First-principles data

1. KPSSe2 (space group #71): DFT-r2SCAN calculated energy band gap 1.40 eV
2. ZnCd3As4O14 (space group #5): HISS+SOC calculated energy band gap 5.05 eV
3. InZrAg (space group P63/mmc): DFT-HSE06 calculated energy band gap 0.00 eV
4. Mg2Cd3S5 (space group #160), (0001) in-plane biaxial strain of +1.5%, no out-of-plane cell relaxation: DFT-HSE06 calculated energy band gap 2.63 eV
5. NaKCl2 (space group R-3m): GLLB-SC calculated energy band gap 9.55 eV
6. rock-salt CdS, +1% (111) biaxial strain: DFT (LDA) calculated energy band gap 0.00 eV [experiment: unstrained CdS (P63mc): band gap = 2.42 eV (bulk)]
7. ZrTiSe2Te2 (space group #156): rVV10 calculated energy band gap 0.00 eV
8. CsAgPbF6 (space group #149), same cell size and shape as CsNaPbF6: CAM-B3LYP calculated energy band gap 6.04 eV
9. perovskite MgGeO3: DFT-r2SCAN calculated energy band gap 3.94 eV [experiment: MgGeO3 (Pbca): optical gap = 5.68 eV (polycrystal, 295 K, diffuse reflectance)]
10. Cu3N (space group #221), +0.8% (110) biaxial strain: MS2 calculated energy band gap 0.15 eV [experiment: unstrained Cu3N (Pm-3m): band gap = 1.75 eV]
11. Sc2MnAgC (space group P4/mmm): DFT-HSE06 calculated energy band gap 0.00 eV
12. Ta3NbRu2 (space group #38): DFT-r2SCAN calculated energy band gap 0.00 eV